Compound	Symmetry	System	Functional	Result
Ti6TaZn3Ga18	R-3	-	DFT-r2SCAN	formation energy -0.32 eV per atom
Rb2BeSiTe2Se2	Cc	-	r²SCAN+rVV10	density 4.18 g/cm³; energy above competing phases 22 meV/atom; cohesive energy 3.50 eV/atom
orthorhombic CdGeN2	#33	(100) surface plane	DFT-r2SCAN	ionization energy 5.36 eV
orthorhombic MgCdPtO4	#74	-	DFT-HSE06	calculated band gap 2.69 eV
triclinic La16Ni7CrO24F16	#2	-	r²SCAN+U	bulk modulus 106 GPa
monoclinic KNa11BiNb3O16	#5	-	DFT-r2SCAN	volume 12.8 Å³ per atom
orthorhombic VRh4Zn4Ga	#38	-	DFT-r2SCAN	bulk modulus 177 GPa
monoclinic NaBeAlTe3	#15	-	r²SCAN+rVV10	density 4.33 g/cm³; energy above competing phases 25 meV/atom; cohesive energy 3.38 eV/atom
Ba4Sr4Ca4H5F19	P-42m	Na on Ca's site	derived from HSE06, and from the study of a defect (r²SCAN, against HSE06's band edges)	distance of the dopant's acceptor level from the nearer band edge 2.34 eV
monoclinic NaLiCa2Lu2Si2O8F4	#4	-	PBEsol ΔSCF, scaled to measurement	estimated energy of Ce³⁺'s lowest 4f-5d absorption 3.78 eV
tetragonal MnFe2Co	#139	-	DFT-r2SCAN	volume 11.7 Å³ per atom
monoclinic HgIr2Se4	#11	-	DFT-HSE06	calculated band gap 0.81 eV
monoclinic KNa2Cu2AgP2	#12	-	DFT-r2SCAN	volume 20.6 Å³ per atom
monoclinic NiSnSi2O6	#15	-	r²SCAN+U	formation energy -2.34 eV per atom
orthorhombic Ca5Sn2	#66	-	DFT-HSE06	calculated least direct gap 0.48 eV; calculated band gap with spin-orbit coupling 0.09 eV
BeAlGeN3	Cmc21	-	DFT-r2SCAN	shear modulus 142 GPa; Young's modulus 346 GPa
tetragonal ordered Mg0.75Zn0.25O	#139	-	DFT-HSE06	calculated least direct gap 5.47 eV
monoclinic LiBi3O3SICl	#11	-	r²SCAN+rVV10	formation energy -1.28 eV per atom
Sc2CI2	P-3c1	-	r²SCAN+rVV10	barrier to sliding 0.20 meV/Å²; barrier to sliding, at the harder gap if there are two 0.20 meV/Å²
orthorhombic AgInOF2	#62	-	r²SCAN+rVV10	density 6.80 g/cm³; energy above competing phases 75 meV/atom; cohesive energy 3.92 eV/atom
tetragonal HfPt5Sn2	#139	-	DFT-r2SCAN	density 14.27 g/cm³; cohesive energy 5.86 eV/atom; states at Fermi level 0.376 per eV per atom
orthorhombic La2NiN	#63	(010) surface plane	DFT-r2SCAN	adsorption energy of whole CH4 in r2SCAN -0.10 eV
orthorhombic Ba2IrO5	#62	-	DFT-HSE06	calculated band gap 2.01 eV
Sc2TiO5	Pnma	-	DFT-r2SCAN	bulk modulus 181 GPa